- Zn3CdSe4 [P-43m], In substituting for Cd, 1 in 4: PBE+D3(BJ) (remark: doubtful: it includes the strain energy of another functional's geometry) substitution energy 1.1 eV
- silicon dioxide [I-4, No. 82]: optB88-vdW (remark: doubtful: it includes the strain energy of another functional's geometry) enthalpy of formation -2.8 eV atom⁻¹; vs observed: SiO2 (α): formation enthalpy = -910.86 kJ/mol, or -3.1468 eV/atom (298 K)
- vacancy-ordered double perovskite Cs2PtBr6 [Fm-3m], (110) surface, 3.8 Å film: r²SCAN+D3(BJ)-ATM surface energy per unit area 0.2 J m⁻²
- CdMgO6Zn4 [C2, No. 5]: revPBE+D3(BJ) conduction-band effective mass 0.18 m0
- ClCs6IO2 [P-6m2, No. 187], (11-20) face, 8.1 Å film: HSE06@PBE valence band maximum below the vacuum level 3.8 eV
- GeN4Si2 [Imma, No. 74], Bi_Ge, 1 in 4: r2SCAN (remark: doubtful: it includes the strain energy of another functional's geometry) substitution energy 6.7 eV
- Be3SSe2TeZn [Cm, No. 8], (010) face, 15.2 Å film: LDA (remark: doubtful: it includes the strain energy of another functional's geometry) surface energy per unit area 1.0 J m⁻²
- Cu2Sb-type manganese aluminum germanide [P4/nmm, No. 129]: rVV10 (remark: doubtful: it includes the strain energy of another functional's geometry) enthalpy of formation -0.1 eV atom⁻¹
- SSeZr [P-6m2, No. 187], Cl_Se, 1 in 8: PBE+D3(BJ) unit-cell edge length a 3.584 Å, c-axis length 12.28 Å, doped-site bond distance d_avg, averaged over the 3 nearest neighbours 2.679 Å, change in cell volume per atom -0.591 %
- Mn3Sn [P63/mmc]: r2SCAN density of electronic states g(E) within roughly 0.2 eV on either side of the Fermi level 0.753 states/eV per atom, spin polarization ratio near the Fermi energy -37.67 %, highest spin moment of any atom 3.105 μ_B; vs observed: ordered moment = 2.54 μB (single crystal, for Mn, single-crystal neutron diffraction at 300 K)
- AlGa4InN6 [P3m1, No. 156], Fe_Ga (site 2 of 4), 25% Fe: PBEsol (remark: doubtful: the moment doesn't fit the electron count, so bands are partly filled on this k-mesh) total spin moment per cell 3.511 μ_B, highest spin moment of any atom 3.002 μ_B
- body-centered cubic niobium metal: PBE volume per atom 18 Å³ per atom; vs observed: volume = 17.98 Å³/atom (diffraction)